compound & symmetry & case & method & remark & bulk modulus [GPa] & measured \\
\hline
Cd2SeTe & R3m & - & bond-order (force field) & - & 44 & - \\
InCo$_{4}$Fe$_{2}$Sb & R-3m & - & MACE-MPA-0 (machine-learned potential) & - & 181 & - \\
HgInO & P4/mmm & - & SevenNet-l3i5 (machine-learned potential) & doubtful: it relaxed to a cell whose proportions differ from the given one's by over 8% & 84 & - \\
Co$_{3}$NiZr$_{2}$ & R-3m & - & EAM (force field) & - & 160 & - \\
HgF2 & Fm-3m & - & r2SCAN & - & 106 & bulk modulus = 94.4 GPa (powder, high-pressure X-ray diffraction) \\
β-Sn$_{3}$N$_{4}$ & P6$_{3}$/m & - & PBE & - & 107 & Sn3N4 (γ, spinel, Fd-3m): bulk modulus = 149 GPa (equation of state) \\
TaSi & Fm-3m & - & optB88-vdW & - & 159 & - \\
ordered In$_{0.5}$Al$_{0.5}$P & P3m1 & - & PBEsol & - & 76 & - \\
TiN & Fm-3m & on the lattice of ZrN & PBEsol & - & 88 & unstrained TiN (rock salt (B1), Fm-3m): bulk modulus = 288 GPa \\
RuNi$_{2}$Co$_{3}$ & P-3m1 & - & SevenNet-l3i5 (machine-learned potential) & - & 237 & - \\
hexagonal GaTe & P63/mmc & - & PBE+D3(BJ) & - & 27 & GaTe (C2/m): bulk modulus = 30 GPa (lattice constants under pressure) \\
Co & Im-3m & - & SevenNet-0 (machine-learned potential) & doubtful: the cell is unstable against strain in DFT & 84 & Co (P63/mmc): bulk modulus = 185 GPa (compressibility) \\